Formula, Symmetry, System, Method, Remark, Result, experiment
B2 AuZn, Pm-3m, -, GGA-PBE, -, crystal density 13.46 g/cm^3; mean NN distance 2.760 Å; cell length a 3.187 Å; mean Au-site bond distance (CN = 8) 2.760 Å, a = 3.12 Å (B2)
Co2Rh, C2/m, -, GGA-PBE, -, crystal density 10.00 g/cm^3; mean NN distance 2.530 Å; cell length a 11.10 Å; b-axis length 2.616 Å; c 5.185 Å; conventional unit cell angle β 103.1 degrees, -
CoNiW2, P4/mmm, -, GGA-PBEsol, not the ground state, crystal density 15.50 g/cm^3; mean NN distance 2.582 Å; cell length a 3.156 Å; mean W-site bond distance (CN = 14) 2.752 Å, -
Nb2AsP, Cm, -, r²SCAN, -, crystal density 7.236 g/cm^3; mean NN distance 2.565 Å, -
Hg3La, Pm-3m, -, GGA-PBEsol, doubtful, crystal density 12.04 g/cm^3, "Hg3La (Ni3Sn type, hexagonal, P63/mmc): density = 12.3 g/cm³ (X-ray density, calculated from measured cell)"
BGa2InN4, P3m1, -, r²SCAN, -, crystal density 6.022 g/cm^3; mean NN distance 1.819 Å; cell length a 3.139 Å; c 10.37 Å; mean Ga-site bond distance (CN = 4) 1.933 Å, -
F4LiNi, Cmmm, -, GGA-PBE, -, crystal density 3.644 g/cm^3; mean NN distance 1.888 Å; cell length a 6.217 Å; c 3.010 Å; mean Li-site bond distance (CN = 6) 2.058 Å, -
O4TaW, Cmmm, -, GGA-PBE, -, crystal density 10.21 g/cm^3; mean NN distance 2.009 Å; cell length a 7.053 Å; b-axis length 7.096 Å; c 2.786 Å; mean Ta-site bond distance (CN = 6) 2.059 Å, -
GeIrNi3Si3, Pm, -, GGA-PBEsol, -, crystal density 8.495 g/cm^3; mean NN distance 2.317 Å; cell length a 5.223 Å; b-axis length 3.385 Å; c 5.806 Å; conventional unit cell angle β 90.13 degrees, -
Ti2ZrMoC4, P2/m, -, r²SCAN, -, crystal density 6.319 g/cm^3; mean NN distance 2.187 Å; cell length a 5.416 Å; b-axis length 3.131 Å; c 5.431 Å; conventional unit cell angle β 109.2 degrees, -
RbCuO, I4/mmm, started as I-4m2, r²SCAN, -, crystal density 4.175 g/cm^3; mean NN distance 2.168 Å; cell length a 9.495 Å; c 5.823 Å; minimum Cu–neighbor distance d_min 1.827 Å, "a = 9.541, c = 5.812 Å (diffraction)"
Pt2GeSi, P21/m, -, GGA-PBE, -, crystal density 12.60 g/cm^3; mean NN distance 2.463 Å; cell length a 5.742 Å; b-axis length 3.673 Å; c 6.133 Å; conventional unit cell angle β 90.27 degrees, -
Pt, -, -, GGA-PBEsol, -, crystal density 21.56 g/cm^3; mean NN distance 2.770 Å; cell length a 3.917 Å; mean Pt-site bond distance (CN = 12) 2.770 Å, "density = 21.5 g/cm³ (native platinum), a = 3.916 Å (fcc)"
GeSe, P63/mmc, -, rev-vdW-DF2, -, crystal density 5.487 g/cm^3; mean NN distance 2.846 Å; cell length a 3.903 Å; c 6.954 Å; minimum Ge–neighbor distance d_min 2.846 Å, "GeSe (orthorhombic, Pnma): density = 5.6 g/cm³ (298 K)"
AgAsClFe, R3m, -, GGA-PBEsol, not the ground state, crystal density 6.787 g/cm^3; mean NN distance 2.389 Å; cell length a 3.162 Å; c 23.24 Å; mean Fe-site bond distance (CN = 6) 2.385 Å, -
CuIn, R-3m, -, r²SCAN, -, crystal density 8.319 g/cm^3; mean NN distance 2.767 Å; cell length a 3.133 Å; c 12.56 Å; minimum Cu–neighbor distance d_min 2.767 Å, -
inverse spinel Mg2O4Sn, Imma, -, GGA-PBE, -, crystal density 4.598 g/cm^3; mean NN distance 2.039 Å; cell length a 6.115 Å; b-axis length 6.290 Å; c 8.689 Å; mean Sn-site bond distance (CN = 6) 2.105 Å, Mg2O4Sn (Fd-3m): density = 4.74 g/cm³
AlCu2GaS4, I-4, -, GGA-PBEsol, -, crystal density 3.974 g/cm^3; mean NN distance 2.280 Å; cell length a 5.291 Å; c 10.51 Å; mean Al-site bond distance (CN = 4) 2.273 Å, -
InNbO3, R32, -, GGA-PBE, -, crystal density 5.616 g/cm^3; mean NN distance 2.106 Å; cell length a 6.024 Å; c 14.44 Å; mean Nb-site bond distance (CN = 6) 2.026 Å, -
CSi7, P-43m, +1% uniaxial strain along [001], GGA-PBE, -, crystal density 2.451 g/cm^3; mean NN distance 2.145 Å; d_min(Si–first shell) 2.027 Å; first-shell Si bond distance (max.) 2.343 Å; avg. transverse strain ε_T -0.271 %, -
B2 NiSi, Pm-3m, -, GGA-PBE, -, crystal density 6.305 g/cm^3; mean NN distance 2.458 Å; cell length a 2.838 Å; mean Ni-site bond distance (CN = 8) 2.458 Å, NiSi (Pnma): density = 5.99 g/cm³
antiperovskite CTi3Tl, -, -, GGA-PBEsol, -, crystal density 8.015 g/cm^3; mean NN distance 2.279 Å; cell length a 4.209 Å; mean Ti-site bond distance (CN = 2) 2.105 Å, a = 4.209 Å (cubic antiperovskite)
O4TaY, Pmn21, -, GGA-PBEsol, -, crystal density 4.258 g/cm^3; mean NN distance 1.938 Å; cell length a 3.985 Å; b-axis length 6.556 Å; c 9.967 Å; mean Y-site bond distance (CN = 5) 2.185 Å, O4TaY (phase not stated): density = 7.5 g/cm³ (Nb-activated phosphor)
CsFeLuO3, Imm2, -, LDA, -, crystal density 8.008 g/cm^3; mean NN distance 2.053 Å; cell length a 3.556 Å; b-axis length 4.049 Å; c 11.86 Å; mean Fe-site bond distance (CN = 4) 1.990 Å, -
TaNb2P3, Cm, Cm order with 42% unlike pairs, GGA-PBEsol, -, crystal density 8.193 g/cm^3; mean NN distance 2.515 Å; cell length a 11.76 Å; b-axis length 3.322 Å; c 9.938 Å; conventional unit cell angle β 106.4 degrees, -
HfO5W, C2/m, Cm order with 71% unlike pairs, GGA-PBEsol, -, crystal density 7.479 g/cm^3; mean NN distance 1.887 Å; cell length a 7.711 Å; b-axis length 7.798 Å; c 6.831 Å; conventional unit cell angle β 107.0 degrees, -
PdPtNi2, R-3m, -, GGA-PBEsol, -, crystal density 13.52 g/cm^3; mean NN distance 2.591 Å; cell length a 2.668 Å; c 25.05 Å; mean Pd-site bond distance (CN = 12) 2.627 Å, -
CdS5, Pmn21, -, PBE+D3(BJ), -, crystal density 2.720 g/cm^3; mean NN distance 2.147 Å; cell length a 7.171 Å; b-axis length 6.838 Å; c 6.791 Å; average distance from the S site to its first coordination shell 2.102 Å, -
Co3Ga3MnPb, R3, -, GGA-PBEsol, -, crystal density 9.707 g/cm^3; mean NN distance 2.435 Å; cell length a 6.757 Å; c 8.413 Å; mean Ga-site bond distance (CN = 8) 2.601 Å, -
B2MnNb2, P4/mbm, spins alternating (100) planes, GGA-PBEsol, -, crystal density 7.902 g/cm^3; mean NN distance 2.153 Å, -
AsGaP2Sb2, P3m1, -, GGA-PBEsol, -, crystal density 4.536 g/cm^3; mean NN distance 2.507 Å; cell length a 3.846 Å; c 12.86 Å; mean Sb-site bond distance (CN = 4) 2.814 Å, -
NiGe2, P-3m1, -, GGA-PBEsol, -, crystal density 7.661 g/cm^3; mean NN distance 2.404 Å; cell length a 3.069 Å; c 5.420 Å; mean Ge-site bond distance (CN = 3) 2.404 Å, -